{"formula": "LaB2C2", "sg": "#127", "xc": "DFT (PBE)", "unit-cell edge length a [Å]": 5.402, "c lattice constant [Å]": 3.983, "density [g/cm3]": 5.274, "average nearest-neighbor distance ⟨d_NN⟩ [Å]": 1.798, "smallest first-neighbour distance of lanthanum [Å]": 2.842, "maximum distance from La to its first-shell neighbors [Å]": 2.889, "expt.": "a = 5.402, c = 3.959 Å (diffraction)"}
{"formula": "fluorite-type CoSi2", "sg": "#225", "case": "-0.8% biaxial strain parallel to (001)", "xc": "rev-vdW-DF2", "calculated VBM–CBM gap [eV]": 0.00}